{"formula": "Hf6InPb", "sg": "P-6m2", "xc": "r2SCAN", "crystallographic density Dx [g/cm³]": 13.28, "mean NN distance [Å]": 3.126, "lattice parameter a [Å]": 6.273, "lattice parameter c [Å]": 5.114, "average distance d_avg from In to the 12 nearest atoms [Å]": 3.136, "average distance d_avg from Pb to the 12 nearest atoms [Å]": 3.138}
{"formula": "TiTaAl4", "sg": "Cmcm, #63", "case": "(010) slab, t_film = 6.1 Å", "xc": "WC", "density of states N(E) averaged over approximately EF ± 0.2 eV [states/eV per atom]": 0.512}
{"formula": "KAgC2", "sg": "P4/mmm, #123", "case": "(110) slab, t_film = 6.0 Å", "xc": "HSE06+BSE", "lowest direct exciton binding energy [eV]": 1.960, "spectral position of the lowest-energy bright exciton [eV]": 2.720}
{"formula": "Cr", "sg": "Pm-3n", "case": "Y substituting for Cr (12-fold site), 1 in 32", "xc": "r2SCAN", "ΔE_sub [eV]": 4.7}
{"formula": "CaIn2SnTe4", "sg": "P2/m, #10", "case": "neutral Sn self-interstitial (Sn(i)), simulation box of 32 atoms", "xc": "HSE06", "density of states N(E) averaged over approximately EF ± 0.4 eV [states/eV per atom]": 0.312}
{"formula": "Y2PtAg", "sg": "P4/mmm, #123", "case": "(110) slab, t_film = 5.0 Å", "xc": "r2SCAN+SOC", "work function φ [eV]": 3.1}
{"formula": "ZnTe", "sg": "P6422", "case": "Cd substituting for Zn, 1 in 12", "xc": "r2SCAN0", "theoretical widest DOS gap near the Fermi level EF [eV]": 2.291, "theoretical occupied-unoccupied gap [eV]": 2.291, "observed": "undoped ZnTe (F-43m): band gap 2.26 eV"}
{"formula": "Co4Pd", "sg": "R-3m", "case": "(11-20) surface, 7.6 Å film", "xc": "HSE06", "remark": "doubtful: it includes the strain energy of another functional's geometry", "γ_surf [J m⁻²]": 1.5}
{"formula": "NiO2", "sg": "R-3m", "xc": "HSE06+D3", "theoretical band gap Eg [eV]": 2.7}
{"formula": "VIr8Ni2", "sg": "C2/m, #12", "case": "(100) slab, t_film = 13.0 Å", "xc": "PBEsol", "γ_surf [J m⁻²]": 2.9}
{"formula": "RuIr3", "sg": "I4/mmm, #139", "case": "Ir-site Fe (FeIr) (site 2 of 2), 1-in-24 replacement", "xc": "PBEsol", "remark": "doubtful", "cell spin magnetic moment [μB]": 1.891}
{"formula": "Pt2SnSb3", "sg": "Pm, #6", "case": "neutral Pt vacancy (VPt) (next to 4 Sb and 2 Sn), 24-atom simulation cell, with respect to the elemental phases", "xc": "PET-MAD-S 1.6 (machine-learned potential)", "defect formation energy [eV]": 3.1}
{"formula": "PtAu5Ag4", "sg": "P4/mmm, #123", "xc": "r2SCAN+rVV10", "remark": "doubtful", "density of states N(E) averaged over approximately EF ± 0.4 eV [states/eV per atom]": 0.348}
{"formula": "BeHg3S4", "sg": "Cm, #8", "case": "neutral Hg vacancy (VHg) (site 2 of 3), 32-atom simulation cell, with respect to the elemental phases", "xc": "HSE06", "remark": "doubtful: it includes the strain energy of another functional's geometry", "defect formation energy [eV]": 3.2}
{"formula": "Zr6InC", "sg": "R-3, #148", "xc": "HSE06", "density of states N(E) averaged over approximately EF ± 0.4 eV [states/eV per atom]": 0.648}
{"formula": "NiAs-type SnCu", "sg": "P63/mmc", "case": "Re substituting for Sn, 1 in 16", "xc": "LAK", "remark": "doubtful: it includes the strain energy of another functional's geometry", "ΔE_sub [eV]": 3.4}
{"formula": "Hf2Zn", "sg": "I4/mmm, #139", "xc": "HSE06", "theoretical band gap Eg [eV]": 0.0}
{"formula": "Ta3Nb5N8", "sg": "P-6m2", "case": "C substituting for N (site 1 of 4), 4.17% C", "xc": "r2SCAN", "density of states N(E) averaged over approximately EF ± 0.4 eV [states/eV per atom]": 0.210}
{"formula": "chalcopyrite magnesium germanium phosphide", "xc": "evGW@r2SCAN", "theoretical widest DOS gap near the Fermi level EF [eV]": 2.070, "theoretical occupied-unoccupied gap [eV]": 2.070, "observed": "MgGeP2 (sphalerite, F-43m): band gap 2.0 eV"}
{"formula": "Ruddlesden–Popper Ca3Mn2O7", "sg": "Cmc2_1, #36", "case": "Mn-site Cr (CrMn), 1-in-8 replacement", "xc": "r2SCAN+rVV10", "remark": "not the ground state", "cell spin magnetic moment [μB]": 23, "maximum local spin moment [μB]": 2.582}
{"formula": "Ra2ScSbO6", "sg": "Fm-3m, #225", "xc": "PBEsol", "average ε∞": 4.735, "orientationally averaged refractive index in the long-wavelength limit": 2.176, "birefringence (ne − no)": 0.000}
{"formula": "FeRhPdZn", "sg": "F-43m, #216", "case": "(110) slab, t_film = 4.2 Å", "xc": "HSE06", "magnetization M [Bohr magnetons per atom]": 1.0}
{"formula": "BaIrNiAs2", "sg": "I-4m2, #119", "case": "neutral Ni vacancy (VNi), 25-atom simulation cell, with respect to the elemental phases", "xc": "LDA", "remark": "doubtful: it includes the strain energy of another functional's geometry", "defect formation energy [eV]": 0.7}
{"formula": "W4MoS6Te4", "sg": "Cm, #8", "case": "isolated sheet, 2 ML", "xc": "r2SCAN+D3(BJ)", "remark": "doubtful", "electron affinity [eV]": 3.5}